Simulation summary

compound  symmetry  case  functional  remark  result  observed
Hg2 Te3 Zn1  I-4m2  -  Stillinger-Weber (force field)  -  bulk elastic modulus 46 GPa  -
Ga7 In1 S2 Se6  P3m1  P = 2 GPa  DD-r2SCANH  -  calculated direct gap Eg,dir 2.075 eV  -
Pb1 S2 Se3 Zn4  R3m  -  GGA-PBEsol  -  calculated direct gap Eg,dir 1.134 eV  -
rutile HfO2  P42/mnm  -  r²SCAN  -  V/N 13 Å^3/atom  HfO2 (P21/c): volume = 11.53 Å³/atom (diffraction)
Ge1 Pb5 Sn2  P3m1  -  r²SCAN  -  average DOS within approximately ±0.2 eV of the Fermi level 0.207 states/eV per atom  -
Cd1 Hf1  P4/nmm  -  r²SCAN  -  cell parameter a 3.044 Å; c lattice constant 9.209 Å; calculated density 11.32 g/cm3; avg. NN distance rNN 3.044 Å  -
ordered In0.2Al0.8Sb  I-4m2  (001) biaxial strain, ε = -0.8%  HSE03  -  calculated direct gap Eg,dir 1.536 eV  -
TiTaNb2  Pmmm  -  r2SCAN+SOC  -  heat of formation 0.0 eV per atom  -
Al1 Si2 Zr6  P-62m  -  GGA-PBEsol  without LO-TO splitting  highest-frequency Γ mode without LO–TO splitting 389 cm⁻¹  -
Ge1 Si5  Imm2  -  HSE12s  -  calculated direct gap Eg,dir 1.614 eV  -
Al2 As1 In2 N2 P1  Pmm2  -  GGA-PBEsol  -  average DOS within approximately ±0.4 eV of the Fermi level 0.216 states/eV per atom; ω_max(Γ) of the simulation cell 591.2 cm⁻¹; energy of mixing ΔE_mix (reference states: In4N2PAs and Al4N2PAs, both in space group Pmm2) 7.915 meV/atom  -
scheelite-type CaMoO4  I4_1/a  -  MACE-MPA-0 (machine-learned potential)  -  minimum optical phonon frequency ω_min at the Γ point (imaginary modes negative) 105.1 cm⁻¹  -